Calculated properties

LiTaOCl4 [I-4, tetragonal] by r2SCAN+rVV10 → formation energy -2.06 eV per atom
RbFeBr3 [Pm-3m, cubic] by HSE06 → largest atomic magnetic moment 3.59 μ_B, magnetization 0.00 T; vs measured: RbFeBr3 (P63cm): ordered moment 2 μB (powder, for Fe, 4.5 K, collinear model, one-third of Fe moments zero, neutron diffraction)
HgC2F6 [R-3m, rhombohedral] by r2SCAN+rVV10 → theoretical density 4.51 g/cm^3, decomposition energy ΔEd (compound minus competing phases) 253 meV/atom, cohesive energy per atom 3.85 eV per atom
NaTl2YF6 [Fm-3m, cubic] by HSE06 → computed band gap 5.77 eV
SrFeSi [P4/nmm], double counting: fixed, kelvin: 600 by PBEsol+DMFT at 600 K with a fixed double counting, paramagnetic → paramagnetic DMFT band gap 0.0 eV, m*/m_DFT from DMFT 1.9, electronic specific heat coefficient γ per formula unit from dynamical mean-field theory 10.6 mJ/(mol K²), largest long-lived local moment along one axis in paramagnetic DMFT 0.9 μ_B, highest DMFT-calculated instantaneous local moment along the quantization axis 1.99 μ_B
LuAgTe2 [P-42_1m, tetragonal] by r2SCAN+rVV10 → formation energy -0.99 eV per atom
Li3LaSb2 [P-3m1, trigonal] by r2SCAN → formation energy -1.03 eV per atom
Fe2Ga2GeN5 [C2, monoclinic] by r2SCAN → atomic volume 11.4 Å³ per atom
NiTeO4 [P2/c, monoclinic] by r2SCAN → theoretical density 6.44 g/cm^3, decomposition energy ΔEd (compound minus competing phases) 10 meV/atom, cohesive energy per atom 4.16 eV per atom
Na2GeP2Se6 [C2/m, monoclinic] by r2SCAN+rVV10 → formation energy -0.43 eV per atom
MgAg2Sn2 [P-3m1] by r2SCAN → theoretical density 6.96 g/cm^3, decomposition energy ΔEd (compound minus competing phases) 127 meV/atom, cohesive energy per atom 2.76 eV per atom, density of states at the Fermi level 0.34 per eV per atom
Pb2(C2O4)F2 [C2/m, monoclinic] by r2SCAN+rVV10 → magnetization M 0.00 Bohr magnetons per atom
CaLa2TiO6 [P2_1/c, monoclinic] by r2SCAN → atomic volume 13.6 Å³ per atom
AgBO2 [I-42d] by r2SCAN → computed band gap 1.73 eV
MnO [P-6m2, hexagonal] by r2SCAN+U → atomic volume 11.0 Å³ per atom; vs measured: MnO (Fm-3m): volume 10.96 Å³/atom (diffraction)
Sc2CoIn [P4/mmm, tetragonal] by PBEsol → theoretical density 6.01 g/cm^3, density of states at the Fermi level 0.46 per eV per atom
K4H2O [R-3m, rhombohedral] by HSE06 → formation energy -0.49 eV per atom
Pd5GeP [P4/mmm, tetragonal] by r2SCAN → magnetization M 0.00 Bohr magnetons per atom
Co2CrBr6 [Pnnm] by r2SCAN+U+rVV10 → magnetization M 0.00 Bohr magnetons per atom
Ag2PdF4 [P4/mmm, tetragonal] by r2SCAN+rVV10 → theoretical density 6.42 g/cm^3, cohesive energy per atom 3.29 eV per atom
UTi4N5 [R-3m, rhombohedral] by r2SCAN → atomic volume 10.3 Å³ per atom
LaWN3 [R3c] by HSE06 → computed minimum vertical gap between the valence and conduction bands 2.24 eV; vs measured: smallest direct gap 2.2 eV (powder)
CsAuS2 [P2/c, monoclinic] by r2SCAN → computed minimum vertical gap between the valence and conduction bands 1.12 eV
Ba2PdO2Cl2 [I4/mmm, tetragonal] by HSEsol → atomic volume 19.8 Å³ per atom